First-principles data

| crystal | space group | case | functional | remark | result | measured |
|---|---|---|---|---|---|---|
| double perovskite Ba2YNbO6 | - | - | DFT (r2SCAN) | - | lowest optical phonon at the zone centre (negative if imaginary) -78.39 cm⁻¹ | - |
| Hf2SiN4 | Cc | - | DFT-PBE | - | density 8.807 g/cm³; mean distance to the nearest neighbour 1.885 Å; lattice constant a 6.756 Å; lattice constant b 10.48 Å; lattice constant c 5.765 Å; β of the conventional cell 125.4 ° | - |
| RuCuAl4 | Cmmm | -1.5% biaxial strain parallel to (100) | DFT (r2SCAN) | - | longest distance from Al to its first shell of neighbours 3.132 Å; strain normal to the (100) plane 1.286 % | - |
| Ru | Fm-3m | - | r²SCAN+rVV10 | - | elastic constant C44 274.1 GPa; Poisson's ratio (Hill average) 0.250; longitudinal speed of sound in a polycrystal 7.055 km/s; transverse speed of sound in a polycrystal 4.074 km/s; elastic Debye temperature 565.2 K | Ru (P63/mmc): Debye temperature = 555 K (compiled low-temperature limit); Ru (hcp, P63/mmc): Poisson's ratio = 0.25 (298 K, annealed), longitudinal speed of sound = 6534 m/s, transverse speed of sound = 3.74 km/s |
| ZrWMo4N6 | P3m1 | - | PET-MAD-S 1.6 (machine-learned potential) | - | energy of formation -0.6 eV/atom | - |
| AuAg2Sb | P-6m2 | - | MACE-MPA-0 (machine-learned potential) | - | lowest optical phonon at the zone centre (negative if imaginary) 34.31 cm⁻¹ | - |
| ZnMnSb2 | P4/nmm | - | AM05 | not the ground state | largest spin moment on one atom 3.045 μB | - |
| cubic BaTiO3 | - | under uniaxial strain of -2.4% in the [110] direction | DFT (r2SCAN) | - | energy relative to the unstrained cell 7.202 meV/atom; uniaxial stress, positive in tension -7.639 GPa | - |
| CaCu2Si2 | I4/mmm | at 8 GPa | DFT (LDA) | - | lattice constant a 3.878 Å; lattice constant c 9.570 Å; density 5.153 g/cm³; mean distance to the nearest neighbour 2.433 Å; shortest distance from Ca to its first shell of neighbours 2.972 Å; longest distance from Ca to its first shell of neighbours 3.080 Å | CaCu2Si2 (ThCr2Si2 type, I4/mmm) at ambient pressure: a = 4.04, c = 10 Å |
| AgCuSnBi | P3m1 | - | PET-OMat-S (machine-learned potential) | without LO-TO splitting | top optical phonon 173 cm-1 | - |
| PbS | - | nanosheet | revPBE | - | mean electron mass 0.15 m_e | - |
| CdZn3S4 | P3m1 | +1.2% uniaxial strain along [1-100] | DFT-PBEsol | - | volume 21 Å³/atom | - |
| Al6N5P | Cm | keeping the Ga6N5P lattice | SCAN | - | calculated smallest direct gap 0.786 eV | - |
| GeBiSbTe4 | - | sheet, +1% biaxial strain in its plane | WC | doubtful | electron affinity 4.4 eV | - |
| TaSi | Fm-3m | - | PBEsol+SOC | - | calculated band gap 0.0 eV | - |
| YFeO3 | R3c | - | DFT-PBE | - | energy of formation -2.4 eV/atom | - |
| InAlN2 | Pmn21 | at 3 GPa | HSE03 | - | calculated smallest direct gap 1.925 eV | Al0.5In0.5N (alloy, wurtzite, P63mc): optical gap = 2.56 eV (film, sputtered on sapphire, degenerate n-type 10^20-10^21 cm-3, Burstein-Moss shifted) |
| HgCl | I41/amd | - | DFT-PBE | doubtful: it relaxed to a cell whose proportions differ from the given one's by over 8%; without LO-TO splitting | top optical phonon 187 cm-1 | HgCl (I4/mmm): highest zone-centre phonon = 279 cm⁻¹ (Raman and infrared spectroscopy) |
| NaCdSb | Pnma | -1.2% biaxial strain parallel to (100) | DFT (r2SCAN) | - | volume 26 Å³/atom | - |
| GeSi2O6 | C2 | - | hybrid DFT (HSE06) | - | calculated smallest direct gap 6.858 eV | - |
| ZnTe | F-43m | - | GW (G₀W₀@PBE) | - | calculated band gap 2.3 eV | band gap = 2.2 eV (approximate) |
| cubic AlN | F-43m | - | DFT-PBE | - | energy relative to the wurtzite structure 21.34 meV/atom | - |
| ScInGa2O6 | R3 | +1.5% biaxial strain parallel to (0001) | DFT-PBEsol | - | calculated smallest direct gap 2.670 eV | - |
| Cu2InAlO4 | P-6m2 | under uniaxial strain of +1% in the [0001] direction | PET-OMat-S (machine-learned potential) | - | energy relative to the unstrained cell 1.339 meV/atom; uniaxial stress, positive in tension 3.451 GPa | - |